DFT results

Q: What does DFT-PBEsol give for AgCuSb (P4/nmm, tetragonal)?
A: The average volume per atom is 18 Å³/atom.

Task: estimate the DFT-PBEsol result for BaAg2Ge2 (I4/mmm, tetragonal).
Answer: average volume per atom 22 Å³/atom
Experimentally, it has a volume of 22.42 Å³/atom (diffraction).

Q: What does SevenNet-0 (machine-learned potential) give for Ti4PtAg (Cmmm, orthorhombic)?
A: The average volume per atom is 17 Å³/atom.

Task: estimate the DFT-PBEsol result for NaMg2AlS4 (I-42m, tetragonal) (+1.2% biaxial strain in the (100) plane).
Answer: average volume per atom 23 Å³/atom

Task: estimate the HSEsol result for NaAuTe (F-43m).
Answer: average volume per atom 24 Å³/atom
In the lab, NaAuTe (P63/mmc) shows a volume of 25.54 Å³/atom (diffraction).

Task: estimate the vdW-DF-cx result for PtNiCu2 (P4/mmm, tetragonal).
Answer: average volume per atom 12 Å³/atom

Task: estimate the HISS result for Sn4Se3Te (R-3m).
Answer: average volume per atom 28 Å³/atom

Q: What does r²SCAN+rVV10 give for wurtzite MnTe (remark: not the ground state)?
A: The average volume per atom is 32 Å³/atom.
In the lab, MnTe (P63/mmc) shows a volume of 24.89 Å³/atom (diffraction).

Q: What does HISS+SOC give for Na3Mg2BiO6 (C2/m)?
A: The average volume per atom is 11 Å³/atom.

Task: estimate the SCAN result for Al2AsSb (P3m1, trigonal) (at 1.5 GPa).
Answer: average volume per atom 25 Å³/atom

Task: estimate the DFT-r2SCAN result for Li4HfS4 (I-42m, tetragonal).
Answer: average volume per atom 22 Å³/atom

Task: estimate the r²SCAN+rVV10 result for ZrRuCl6 (P31m).
Answer: average volume per atom 25 Å³/atom

Task: estimate the SG4 result for Ag5Cu (Pmmm, orthorhombic).
Answer: average volume per atom 16 Å³/atom

Task: estimate the DFT (LDA) result for CsRb2Au3Sb2 (R-3m, rhombohedral).
Answer: average volume per atom 30 Å³/atom

Task: estimate the MACE-MPA-0 (machine-learned potential) result for KVTe3 (C2221, orthorhombic).
Answer: average volume per atom 33 Å³/atom

Task: estimate the DFT (LDA) result for CaHfN2 (R-3m, rhombohedral).
Answer: average volume per atom 12 Å³/atom

Q: What does DFT-r2SCAN give for Ga2BP3 (Cmc21, orthorhombic)?
A: The average volume per atom is 17 Å³/atom.

Q: What does DFT-PBEsol give for Zn6Se5O (P31m, trigonal)?
A: The average volume per atom is 20 Å³/atom.

Task: estimate the DFT (LDA) result for Pb2ZrTiO6 (Cm, monoclinic) (-3% biaxial strain in the (010) plane).
Answer: average volume per atom 13 Å³/atom

Q: What does rVV10 give for VInSbF6 (P3, trigonal) (+2% biaxial strain in the (0001) plane)?
A: The average volume per atom is 16 Å³/atom.

Task: estimate the DFT (LDA) result for LiBiS (P21/m).
Answer: average volume per atom 23 Å³/atom

Task: estimate the DFT-r2SCAN result for TaAl4 (R-3m).
Answer: average volume per atom 17 Å³/atom

Q: What does GFN1-xTB (tight binding) give for InAl4P3As2 (Imm2, orthorhombic) (-1.2% biaxial strain in the (001) plane)?
A: The average volume per atom is 22 Å³/atom.

Q: What does Stillinger-Weber (force field) give for Zn5Se3STe (Cm, monoclinic)?
A: The average volume per atom is 23 Å³/atom.